First-principles data

According to HSE06, RbAcTe<sub>2</sub> [Fm-3m] has a calculated least direct gap of 1.51 eV. According to HSE06, CsBiSe2 [R-3m] has a calculated least direct gap of 2.07 eV and a calculated band gap with spin-orbit coupling of 1.13 eV. According to HSE06, HgTeS3 [P21/c] has a calculated least direct gap of 2.65 eV and a calculated band gap with spin-orbit coupling of 2.53 eV. At the HSE06 level, Sr<sub>3</sub>(BO<sub>3</sub>)<sub>2</sub> [R-3c] shows a calculated least direct gap of 6.45 eV. According to HSE06, InAlSi<sub>2</sub>S<sub>6</sub> [I4/mcm] has a calculated least direct gap of 3.12 eV. Experimentally, GeP (C2/m) has a band gap of 0.9 eV. According to r2SCAN, monoclinic GeP has a calculated least direct gap of 1.33 eV. According to HSE06, BaOs<sub>2</sub>O<sub>6</sub> [P-31m] has a calculated least direct gap of 2.34 eV. At the HSE06 level, ZnMo<sub>2</sub>O<sub>7</sub> [P-1] shows a calculated least direct gap of 3.58 eV. According to HSE06, NaCaGd<sub>2</sub>Y<sub>3</sub>O<sub>5</sub>Br<sub>2</sub>Cl<sub>4</sub> [Cm] has a calculated least direct gap of 0.87 eV, a density of 4.23 g/cm³ and an energy above competing phases of 56 meV/atom. According to PBE0, La<sub>2</sub>NiMnO<sub>6</sub> [P-1] has a calculated least direct gap of 3.49 eV, a density of 6.64 g/cm³ and an energy above competing phases of 87 meV/atom. At the r²SCAN+rVV10 level, ordered In<sub>0.5</sub>Ga<sub>1.5</sub>S<sub>3</sub> [Cm] shows a calculated least direct gap of 2.16 eV. According to HSE06, ZnGa<sub>2</sub>S<sub>4</sub> [P-42m] has a calculated least direct gap of 3.18 eV. At the HSE06 level, ZrSe2S [Pnma] shows a calculated least direct gap of 1.49 eV. At the HSE06 level, Ca<sub>3</sub>AlAs<sub>3</sub> [Pnma] shows a calculated least direct gap of 1.35 eV. At the r2SCAN level, AgAl<sub>3</sub>O<sub>5</sub> [P-6m2] shows a calculated least direct gap of 2.99 eV. At the HSE06 level, HgZnF4 [P2/c] shows a calculated least direct gap of 3.96 eV and a calculated band gap with spin-orbit coupling of 3.71 eV.